Sr3CaRu4P4 (space group I4mm, #107) was studied in PET-OMat-S (machine-learned potential), where its energy of formation equals -0.85 eV per atom.
Within r2SCAN+rVV10, SrCoRuGe2 (space group I-4m2, #119) is found to have an energy of formation of -0.45 eV per atom.
LaY2Rh3C6 (space group C2) was studied in HSE06, where its energy of formation equals -0.48 eV per atom.
lithiowodginite (LiTa3O8) was studied in r2SCAN+D3(BJ) (remark: doubtful: it includes the strain energy of another functional's geometry), where its energy of formation equals -3.06 eV per atom.
In the lab, RhAl (Pm-3m) shows a formation enthalpy of -212.7 kJ/mol (powder, direct synthesis calorimetry). Within HSE06, CsCl-type RhAl (remark: doubtful: it includes the strain energy of another functional's geometry) is found to have an energy of formation of -1.36 eV per atom.
Within OFR2, AgSeO4 (space group P-1, #2) is found to have an energy of formation of -0.41 eV per atom.
Within MACE-MPA-0 (machine-learned potential), VMnCd (space group I4mm, #107) is found to have an energy of formation of 0.15 eV per atom.
GaScIn2N4 (space group C2/m) was studied in PBEsol, where its energy of formation equals -0.41 eV per atom.